MACE-MPA-0 (machine-learned potential) run on La4Ag2PbGa (R-3m), +3.6% uniaxial strain along [11-20] finished: V/N = 29.2 Å³/atom
rVV10 run on C10H14MgN4O8 (P-1), P = 3 GPa finished: V/N = 8.2 Å³/atom; vs observed: C10H14MgN4O8 (P-1) at ambient pressure: volume 9.69 Å³/atom (293 K, diffraction)
DFT (PBEsol) run on UCoGa5 (P4/mmm) finished: V/N = 16.4 Å³/atom; vs observed: volume 17.24 Å³/atom (diffraction)
r2SCAN+D3(BJ) run on In2B3N4As (Imm2), under biaxial strain of +4.5% in the (001) plane finished: V/N = 12.2 Å³/atom
PET-MAD-S 1.6+D3(BJ) (machine-learned potential) run on SnMgNa2S4 (I-42m) finished: V/N = 21.0 Å³/atom
hybrid DFT (HSE06) run on NiHfSi3 (P2/m) finished: V/N = 14.6 Å³/atom
DFT (PBEsol) run on CrGa2TeO8 (Cmmm) finished: V/N = 10.3 Å³/atom
DFT (r2SCAN) run on LaSeH (P-6m2) finished: V/N = 19.9 Å³/atom
DFT (r2SCAN) run on ZrPdSi3 (P2/m) finished: V/N = 16.5 Å³/atom
rev-vdW-DF2 run on Zr2TaSe4Te2 (P3m1) finished: V/N = 26.5 Å³/atom
rev-vdW-DF2 run on montroydite (HgO) (Pnma), under biaxial strain of -0.8% in the (010) plane finished: V/N = 16.5 Å³/atom; vs observed: unstrained HgO (Pnma): volume 16.07 Å³/atom (diffraction)
DFT (r2SCAN) run on AuAgCs8Br6 (Immm) finished: V/N = 49.6 Å³/atom
DFT (r2SCAN) run on Al4Ru2TaTi (P4mm) finished: V/N = 15.6 Å³/atom
DFT (PBEsol) run on Li5PS4Cl2 (Amm2) finished: V/N = 18.0 Å³/atom
DFT (PBEsol) run on PdRhMo6 (Pm-3) finished: V/N = 15.0 Å³/atom
PET-OMat-S (machine-learned potential) run on Tl3RbCs2I6 (C2/m), under biaxial strain of -3.6% in the (001) plane finished: V/N = 49.7 Å³/atom